formula, symmetry, case, experimental value, theory, remark, result
MgTiO₃, "R3̄, no. 148", with the lattice vectors of MgSnO₃, -, GLLB-SC, doubtful, me* 4.49 m0
vacancy-ordered double perovskite K₂TiCl₆, "Fm3̄m, no. 225", -, -, PBEsol, -, calculated band gap 2.04 eV
Ru2PtNiGe4, Pm, -2% uniaxial strain along [100], -, AM05, -, DOS within ~0.4 eV of EF 0.456 states/eV per atom
fluorite TiO2, Fm-3m, -, TiO2 (P42/mnm): volume 10.40 Å³/atom (diffraction), SevenNet-l3i5 (machine-learned potential), -, atomic volume 9.4 Å³/atom
cubic ZrO₂, -, at p = 5 GPa, "ZrO2 (cubic, Fm-3m) at ambient pressure: a = 5.1 Å (CaO-stabilized, rounded value), density 5.89 g/cm³ (single crystal)", PBE, -, length of lattice vector a 5.084 Å; mass density 6.230 g/cm3; average nearest-neighbor distance 2.201 Å; shortest O–neighbor distance in the first coordination shell 2.201 Å; largest O–ligand distance in the first coordination shell 2.201 Å; relative change in volume ΔV/V0 -2.011 %
rock-salt ScN, "Fm3̄m, no. 225", -, "bulk modulus 221 GPa (powder, synchrotron XRD in a diamond anvil cell to 53.9 GPa)", PBEsol, -, bulk modulus K 214 GPa
HfZr₅N₆, "C2/m, no. 12", "ε = +1.5% along [010], all other strain components zero", -, PBEsol, -, DOS within ~0.4 eV of EF 0.323 states/eV per atom; strain energy per atom 3.663 meV per atom; longitudinal stress in uniaxial tension (+) or compression (−) 6.891 GPa
TiPdNi₂Si₄, "Pm, no. 6", biaxially strained by -3% in the (001) plane, -, LDA, -, atomic volume 12.8 Å³/atom
TiVO₄, "P4̄2₁m, no. 113", "ε = +2% along [110], all other strain components zero", -, PBEsol, -, average nearest-neighbor distance 1.873 Å; shortest Ti–neighbor distance in the first coordination shell 1.863 Å; largest Ti–ligand distance in the first coordination shell 2.092 Å
NaFeN, "P6₃mc, no. 186", biaxially strained by +1% in the (101̄0) plane, -, PBE, -, c 9.971 Å; mass density 3.929 g/cm3; average nearest-neighbor distance 2.066 Å; shortest Fe–neighbor distance in the first coordination shell 1.796 Å; largest Fe–ligand distance in the first coordination shell 1.802 Å; lattice strain Δd/d0 of the (101̄0) planes -0.593 %
ZnGeN₂, "R3m, no. 160", with the lattice vectors of ZnSiN₂, -, optB88-vdW, -, frequency of the lowest Γ-point optical mode (negative values denote imaginary frequencies) 104.3 cm⁻¹
GaAl₂AsSb₂, "P3m1, no. 156", -, -, r2SCAN, -, atomic volume 27.0 Å³/atom
KBiHf₂O₆, "Amm2, no. 38", biaxially strained by +1.6% in the (001) plane, -, PBE, -, "directional harmonic mean hole mass ⟨1/mh*⟩⁻¹ 1.832 m0; average in-plane normal stress (+ tensile, − compressive) 4.445 GPa"
rutile HfO2, P42/mnm, -1.5% biaxial strain in the (001) plane, "unstrained HfO2 (monoclinic, P21/c): highest zone-centre phonon 774 cm⁻¹ (highest Raman-active mode, Raman spectroscopy)", PET-OMat-S (machine-learned potential), without LO-TO splitting, maximum zone-center phonon frequency (no LO-TO splitting) 803 cm⁻¹
HgS, "P6₃mc, no. 186", "initial space group P63mc, form 2", "HgS (cinnabar, P3121): longitudinal speed of sound 2.4 km/s, transverse speed of sound 1.27 km/s; HgS (phase not stated): Debye temperature 152 K (calorimetric, extrapolated to 0 K)", r2SCAN, -, elastic stiffness constant C44 12.28 GPa; energy relative to the P63mc (form 1) phase 0.31 meV per atom; Poisson's ratio from the Hill-averaged bulk and shear moduli 0.385; longitudinal sound speed in the polycrystalline material 3.241 km s⁻¹; transverse acoustic velocity vT in polycrystalline form 1.402 km s⁻¹; elastic Debye temperature θD 158.8 K
Sc8AlInN10, P4/m, +3% shear strain between [110] and [001], -, PBEsol, -, directional harmonic mean hole mass ⟨1/mh*⟩⁻¹ 0.410 m0; strain energy per atom 5.085 meV per atom; stress in shear 4.892 GPa
PbBrI, P3m1, -0.8% biaxial strain in the (0001) plane, -, r2SCANh, -, calculated min. direct gap 3.296 eV
InB₃N₄, "P6̄m2, no. 187", -, -, vdW-DF-cx, -, calculated min. direct gap 0.244 eV
TaVC, "P3m1, no. 156", -, -, PET-OMat-S (machine-learned potential), -, bulk modulus K 221 GPa
YIn₂GaO₆, "R3, no. 146", -, -, vdW-DF-cx, -, me* 0.26 m0
Pb₂TeS, "R3̄m, no. 166", -, -, optB88-vdW, -, calculated band gap 0.66 eV
Sc₄InN₅, "I4/mmm, no. 139", -, -, PBE, -, formation energy from the elements -1.50 eV/atom
Cs2RbBr3, I4/mmm, on the lattice of Cs2RbCl3, -, PBE, without LO-TO splitting, maximum zone-center phonon frequency (no LO-TO splitting) 99 cm⁻¹
CdZnHf₂O₆, "R3, no. 146", -, -, MACE-MPA-0 (machine-learned potential), without LO-TO splitting, maximum zone-center phonon frequency (no LO-TO splitting) 622 cm⁻¹
K2AuYCl6, Fm-3m, -, -, PBEsol, -, calculated min. direct gap 2.615 eV
Heusler LiRhGa₂, -, -, -, PBEsol, -, bulk modulus K 123 GPa
Y₂Sc₂InGa₂N₇, "Imm2, no. 44", -, -, LAK, doubtful: it includes the strain energy of another functional's geometry, formation energy from the elements -1.09 eV/atom
ScSbI₆, "R3, no. 146", -, -, PBE+D3(BJ), -, directional harmonic mean hole mass ⟨1/mh*⟩⁻¹ 0.964 m0
Ag5PS4Cl2, Amm2, -, "optical gap 2.71 eV (at room temperature, by diffuse reflectance)", PBEsol, -, calculated band gap 1.34 eV
CoZnO2, P3m1, -, -, PBEsol, not the ground state, mean Fermi velocity ⟨vF⟩ 1.033 10⁵ m/s; largest local magnetic moment (spin contribution) 2.462 μB
alpha-Ga, -, -1% [010] uniaxial strain, -, PBEsol, -, frequency of the lowest Γ-point optical mode (negative values denote imaginary frequencies) 67.24 cm⁻¹
NbRu₃Al₂, "P3̄m1, no. 164", -, -, LDA, doubtful: it includes the strain energy of another functional's geometry, formation energy from the elements -0.62 eV/atom